{"formula": "Ru2PtNi", "sg": "P-6m2", "xc": "PET-OMat-S (machine-learned potential)", "lowest zone-centre optic mode frequency (negative when imaginary) [cm^-1]": 95.80}
{"formula": "GeSc2Te4", "sg": "I-4m2", "xc": "PBE", "computed minimum direct band gap [eV]": 0.237}
{"formula": "monoclinic YIn3Al2N6", "sg": "Cm", "xc": "PET-OMAD-S (machine-learned potential)", "lowest zone-centre optic mode frequency (negative when imaginary) [cm^-1]": 82.25}
{"formula": "monoclinic GeSi5", "sg": "C2/m", "case": "[010] axis strained uniaxially by -4.5%", "xc": "LDA", "atomic volume [A^3/atom]": 19.6}
{"formula": "hexagonal AlBNAs", "sg": "P-6m2", "xc": "rVV10", "enthalpy of formation [eV atom⁻¹]": -0.23}
{"formula": "orthorhombic Hf2ZrSiO8", "sg": "Amm2", "xc": "MACE-MPA-0 (machine-learned potential)", "atomic volume [A^3/atom]": 11.2}
{"formula": "BiAlO3", "sg": "R3m", "case": "+1.5% biaxial strain in the (0001) plane, other dimensions held", "xc": "PBEsol", "computed E_gap [eV]": 2.45}
{"formula": "trigonal LaScO3", "sg": "P3m1", "lab value": "LaScO3 (Pnma): band gap = 6.0 eV (onset of optical conductivity)", "xc": "HSEsol", "computed E_gap [eV]": 5.11}
{"formula": "monoclinic GeC", "sg": "Cm", "case": "fixed SiC cell", "xc": "PW91", "remark": "doubtful", "electronic density of states near the Fermi level (within about 0.2 eV) [states/eV per atom]": 0.167}
{"formula": "trigonal Hg6SSe5", "sg": "P3m1", "xc": "PBE", "enthalpy of formation [eV atom⁻¹]": -0.18}
{"formula": "rhombohedral Li4Ag2ZnSi", "sg": "R3m", "xc": "MACE-MPA-0 (machine-learned potential)", "Voigt–Reuss–Hill shear modulus [GPa]": 25.61, "E_Hill [GPa]": 65.48, "elastic tensor component C11 [GPa]": 103.4, "elastic tensor component C12 [GPa]": 29.21, "elastic tensor component C13 [GPa]": 17.81, "elastic tensor component C33 [GPa]": 107.0}
{"formula": "monoclinic Al2Ga2SbBi3", "sg": "Pm", "xc": "MACE-MPA-0 (machine-learned potential)", "remark": "doubtful: it relaxed to a cell whose proportions differ from the given one's by over 8%", "lowest zone-centre optic mode frequency (negative when imaginary) [cm^-1]": 29.42}
{"formula": "BaSr2Ru3O9", "sg": "P4/mmm", "case": "-2% uniaxial strain along [100]", "xc": "MACE-MPA-0 (machine-learned potential)", "atomic volume [A^3/atom]": 12.8}
{"formula": "cubic RuAl", "sg": "Pm-3m", "case": "fixed CoAl cell", "xc": "SevenNet-0 (machine-learned potential)", "v_L (polycrystal) [km/s]": 7.267, "shear sound speed (polycrystalline) [km/s]": 2.082, "θ_D from elastic constants [K]": 311.9}
{"formula": "Mg7La", "sg": "P4/mmm", "xc": "r2SCAN", "D(E_F) [states/eV per atom]": 0.492, "Voigt–Reuss–Hill shear modulus [GPa]": 25.59, "E_Hill [GPa]": 62.62, "elastic tensor component C11 [GPa]": 80.09, "elastic tensor component C12 [GPa]": 7.12, "elastic tensor component C13 [GPa]": 28.03}
{"formula": "monoclinic TiSi2O6", "sg": "C2", "xc": "r2SCAN", "unit-cell parameter a [Å]": 9.316, "cell length b [Å]": 4.914, "lattice parameter c [Å]": 5.637, "density [g/cc]": 2.575, "mean NN distance [Å]": 1.640, "β (conventional cell) [deg]": 91.03}
{"formula": "RuCo2NiSi4", "sg": "R-3m", "case": "-2.4% uniaxial strain along [11-20]", "xc": "MACE-MPA-0 (machine-learned potential)", "atomic volume [A^3/atom]": 11.2}
{"formula": "monoclinic YNbO4", "sg": "P21/c", "case": "[001] axis strained uniaxially by +1.2%", "xc": "PET-OMAD-S (machine-learned potential)", "E_strain [meV/atom]": 0.785, "uniaxial tensile stress (negative in compression) [GPa]": 1.598}
{"formula": "VZrSe4", "case": "sheet, +1.2% biaxial strain in its plane", "xc": "PBE", "electronic density of states near the Fermi level (within about 0.2 eV) [states/eV per atom]": 0.533, "spin polarisation of the electronic states near the Fermi level [%]": 84.28, "largest local magnetic moment (spin contribution) [μ_B]": 1.230, "E_strain [meV/atom]": 2.267, "average in-plane stress (tensile positive) [N/m]": 0.829}
{"formula": "orthorhombic ordered Mg0.25Hg0.5Zn0.25Se", "sg": "Pmm2", "xc": "PBEsol", "remark": "without LO-TO splitting", "highest Γ-point phonon frequency [cm^-1]": 298}
{"formula": "Zr3Si3N8", "sg": "P-6", "xc": "PBEsol", "enthalpy of formation [eV atom⁻¹]": -1.17}
{"formula": "orthorhombic ordered Ba0.5Sr0.5RuO3", "sg": "Amm2", "xc": "PW91", "computed E_gap [eV]": 0.00}
{"formula": "wurtzite SnC", "sg": "P63mc", "xc": "PBE", "enthalpy of formation [eV atom⁻¹]": 0.74}
{"formula": "ZrSn3Se8", "sg": "P-3m1", "case": "+1.5% uniaxial strain along [1-100]", "xc": "PBE+D3(BJ)", "unit-cell parameter a [Å]": 7.722, "lattice parameter c [Å]": 5.946, "density [g/cc]": 5.892, "mean NN distance [Å]": 2.712, "shortest center-to-vertex distance in the Se coordination polyhedron [Å]": 2.706, "maximum first-shell Se–neighbour separation r_max [Å]": 2.757}
{"formula": "cubic LiPbI3", "sg": "Pm-3m", "xc": "PBEsol", "atomic volume [A^3/atom]": 48.0}
{"formula": "monoclinic MgFeMo2O8", "sg": "C2/m", "xc": "PBE+U", "unit-cell parameter a [Å]": 10.38, "cell length b [Å]": 9.547, "lattice parameter c [Å]": 7.105, "β (conventional cell) [deg]": 106.0}
{"formula": "ordered Hf0.75Ti0.25S2", "case": "2D slab", "xc": "HSE06+D3(BJ)", "electron affinity (EA) [eV]": 5.30}
{"formula": "tetragonal NaAuF4", "sg": "I4/mcm", "lab value": "a = 5.64, c = 10.49 Å (diffraction), density = 5.88 g/cm³ (KBrF4 type, powder, X-ray density)", "xc": "PBE", "unit-cell parameter a [Å]": 5.808, "lattice parameter c [Å]": 10.69, "density [g/cc]": 5.451, "mean NN distance [Å]": 2.056}
{"formula": "monoclinic AgAu3S2", "sg": "C2/m", "xc": "HSE06@PBE", "computed E_gap [eV]": 0.93}
{"formula": "YAl3N4", "sg": "Pm-3m", "xc": "PBE", "atomic volume [A^3/atom]": 10.6}
{"formula": "hexagonal NiAg", "sg": "P63/mmc", "xc": "LDA", "mean carrier speed at the Fermi energy [10⁵ m/s]": 3.016, "largest local magnetic moment (spin contribution) [μ_B]": 0.104}
{"formula": "monoclinic ordered Sn0.2Ge0.8Se0.2Te0.8", "sg": "Cm", "xc": "r2SCAN0", "remark": "doubtful: the step to a band edge, which was taken from another method's bands, may not hold here", "computed E_gap [eV]": 1.00}